DFT results

rev-vdW-DF2 run on Hf2S3Te [No. 6] finished: theoretical E_gap = 0.00 eV
HSE06 run on InGaAs2 [No. 8] finished: theoretical E_gap = 0.80 eV [observed: Ga0.5In0.5As (alloy): band gap 0.8 eV (polycrystal, 100 K, direct, n = 5e16 to 2.5e18 cm-3, photoconductivity)]
r2SCAN run on Cu3Si2 [No. 166], +1.12% shear strain between [0001] and [1-100] finished: theoretical E_gap = 0.00 eV
HSE06 run on LuSbSe [No. 139], on the lattice of ScSbSe finished: theoretical E_gap = 0.00 eV
LDA run on Zr3N2 [No. 166], -2.4% uniaxial strain along [1-100] finished: theoretical E_gap = 0.00 eV
HSE06+D3 run on YHBrI [No. 186], at 2 GPa finished: theoretical E_gap = 3.98 eV
HSE06 run on TiRuIrSn [No. 119] finished: theoretical E_gap = 0.00 eV
GLLB-SC run on AgInTe2 [No. 121], +1% biaxial strain in the (110) plane finished: theoretical E_gap = 1.74 eV [observed: unstrained AgInTe2 (I-42d): band gap 0.96 eV]
HSE06 run on wurtzite GaP, +3.6% biaxial strain in the (10-10) plane finished: theoretical E_gap = 1.73 eV [observed: GaP (P63mc): band gap 2.19 eV (nanostructure, film, 10 K, photoluminescence excitation)]
LDA+SOC run on CsAlS2 [No. 40] finished: theoretical E_gap = 2.98 eV
HSE06 run on Ag2Ge2Si2As5P [No. 1] finished: theoretical E_gap = 0.00 eV
M08-HX run on CdZn4Se4Te [R3m], +0.8% biaxial strain in the (11-20) plane finished: theoretical E_gap = 3.08 eV